First-principles data

Within DFT (r2SCAN), Pb2CGe [P-4m2] (remark: without LO-TO splitting) is found to have a highest zone-center phonon of 431 cm-1. Pt₄Au₃ [R3m, rhombohedral] was studied in PET-OMat-S (machine-learned potential), where its elastic constant C44 equals 19.24 GPa. CuSiP₂ [I4̄2d, tetragonal] was studied in DFT (PBEsol), where its density of states within about 0.2 eV of the Fermi level equals 0.557 states/eV per atom. Within hybrid DFT (HSE06), ordered GaP₀.₅As₀.₅ [P3m1, trigonal] (keeping the Al₂PAs lattice) is found to have a theoretical band gap of 1.48 eV. In the lab, unstrained GaP0.5As0.5 (alloy, F-43m) shows a band gap of 2.05 eV. Within PET-MAD-S 1.6 (machine-learned potential), HfNbN₂ [P1̄, triclinic] is found to have a volume of 11.3 Å³/atom. GeSb₂SeTe₃ [Cm, monoclinic] ((010)-plane biaxial strain: -2%) was studied in HSE06@PBE (remark: doubtful: the gap is so narrow that the bands may be crossed or inverted), where its theoretical band gap equals 0.14 eV. Co₄B₃ [C2/c, monoclinic] ((100)-plane biaxial strain: +1.5%) was studied in DFT (PBE), where its longest distance from B to its first shell of neighbours equals 2.483 Å and its strain normal to the (100) plane equals -1.064 %. Within DFT (r2SCAN), AuMnC₂O₆ [R3̄, rhombohedral] is found to have a magnetic moment of 0.40 μB/atom. Within optB86b-vdW, ordered Li₃P₀.₅As₀.₅ [P6̄m2, hexagonal] is found to have an electron effective mass of 0.29 m_e. Nb₂CSi [Pmmn, orthorhombic] (at a pressure of 3 GPa) was studied in DFT (r2SCAN), where its density of states within about 0.2 eV of the Fermi level equals 0.540 states/eV per atom. Within DFT (r2SCAN), Sr₂CrGaO₅ [Ima2, orthorhombic] is found to have a largest spin moment on one atom of 2.810 μB. rock-salt LuN was studied in PET-OMAD-S (machine-learned potential) (remark: without LO-TO splitting), where its highest zone-center phonon equals 335 cm-1. Measurements on LuN (Fm-3m) find a highest zone-centre phonon of 273 cm⁻¹ (film, far-infrared FTIR). Within DFT (PBE), 1T'-TaTe₂ (ε_[100] = -1.5%, uniaxial) is found to have a density of states within about 0.2 eV of the Fermi level of 0.351 states/eV per atom. Within DFT (PBEsol), SnSi6C3 [Cm] is found to have a shortest distance from C to its first shell of neighbours of 1.662 Å and a longest distance from C to its first shell of neighbours of 1.928 Å. TaGe [F-43m] was studied in PET-OMat-S (machine-learned potential) (remark: without LO-TO splitting), where its highest zone-center phonon equals 232 cm-1. Within DFT (PBE), ordered Sn₀.₅Ge₀.₅ [R3̄m, rhombohedral] is found to have a bulk modulus of 42 GPa.